[HSE12s+SOC] ordered SrSe0.8Te0.2 (I4/m, No. 87), (100) face, slab thickness = 14.9 Å: calculated band-gap energy = 2.7 eV
[rev-vdW-DF2] Ti2Se (C2/m, No. 12): calculated band-gap energy = 0.0 eV
[HSE06] CaMgSb (I4/mmm), (100) surface, 4.4 Å film: calculated band-gap energy = 0.5 eV
[HISS] Fe3GaAl2 (P4/mmm, No. 123), (110) face, slab thickness = 8.1 Å: calculated band-gap energy = 0.0 eV
[HSE12s] Cs2KI3 (P-3m1), (11-20) surface, 7.9 Å film: calculated band-gap energy = 4.2 eV
[HSE06] Ni8Al (I4/mmm, No. 139): calculated band-gap energy = 0.0 eV
[HSEsol] Ag2PdCoF6 (P-1, No. 2): calculated band-gap energy = 1.7 eV
[HSE12s] La2C2O (C2/c), (010) surface, 8.6 Å film: calculated band-gap energy = 0.0 eV
[PBEsol] Cu2Ru3O8 (C2/m, No. 12), (100) face, slab thickness = 14.1 Å: calculated band-gap energy = 0.0 eV
[HISS+SOC] Cs2GeBr6 (Fm-3m, No. 225), (110) face, slab thickness = 15.1 Å: calculated band-gap energy = 2.6 eV
[HSE06] Sc2Zn3Al (P63/mmc, No. 194): calculated band-gap energy = 0.0 eV
[HSE06] La2AsTe (P4/mmm), (110) surface, 6.3 Å film: calculated band-gap energy = 0.0 eV
[HSE06] RbNaCuSb (P21/m, No. 11): calculated band-gap energy = 0.8 eV
[RS-DDH] Te3SeO8 (Pm, No. 6): calculated band-gap energy = 5.2 eV
[r2SCAN+D3(BJ)] TiSnSe2Te2 (P2/m, No. 10): calculated band-gap energy = 0.0 eV
[HSE06] ordered Ga0.5In0.5As (Pmc21, No. 26), (110) face, slab thickness = 3.6 Å: calculated band-gap energy = 2.3 eV; vs measured: Ga0.5In0.5As (alloy, F-43m): band gap 0.72 eV (polycrystal, 300 K, direct, n = 5e16 to 2.5e18 cm-3, photoconductivity)
[PBEsol] ordered Zr0.5Ti0.5O2 (I41md, No. 109), (110) face, slab thickness = 4.7 Å: calculated band-gap energy = 3.9 eV; vs measured: bulk Zr0.5Ti0.5O2 (alloy, Pbcn): band gap 3.65 eV (diffuse reflectance at room temperature)
[HSE06] Mn2FeCo (I4/mmm, No. 139), (100) face, slab thickness = 3.4 Å: calculated band-gap energy = 0.0 eV
[HSE06] NaCdSbS3 (C2/c, No. 15): calculated band-gap energy = 2.6 eV
[LDA (VWN)] Sc3SeS2 (Immm, No. 71): calculated band-gap energy = 0.0 eV
[PBEsol] Mo4W5Ir3Pt3Al9 (P1, No. 1): calculated band-gap energy = 0.0 eV
[PBEsol] ordered In0.6Ga0.4As0.8Sb0.2 (R3m, No. 160): calculated band-gap energy = 0.0 eV
[N12-SX] CuBSe2 (Pna21, No. 33), (010) face, slab thickness = 7.3 Å: calculated band-gap energy = 2.5 eV
[HISS] calcium difluoride (CaF2) (Fm-3m, No. 225): calculated band-gap energy = 10.5 eV; vs measured: band gap 12.1 eV (bulk)
[r2SCAN] Mn2CoO6 (C2/m), sheet, 2 layers (remark: not the ground state): calculated band-gap energy = 0.7 eV
[LDA] ordered WGe0.5Si1.5 (Immm, No. 71), (010) face, slab thickness = 7.9 Å: calculated band-gap energy = 0.0 eV
[r2SCAN+D3(BJ)] WMoS3Te (Cm), sheet, 2 layers: calculated band-gap energy = 0.5 eV
[SG4] ZrNi2Al5 (I4/mmm, No. 139), (100) face, slab thickness = 10.0 Å: calculated band-gap energy = 0.0 eV
[HLE16] Nb2Co2GaSb (I-42d), (110) surface, 6.1 Å film: calculated band-gap energy = 0.0 eV
[r2SCAN] Ta4W5 (I4/mmm, No. 139), (101) face, slab thickness = 12.1 Å: calculated band-gap energy = 0.0 eV
[HISS] RbScO2 (I-42d, No. 122), (110) face, slab thickness = 4.2 Å: calculated band-gap energy = 4.3 eV
[r2SCAN] Cs4KH5 (R-3m), (11-20) surface, 8.6 Å film: calculated band-gap energy = 2.7 eV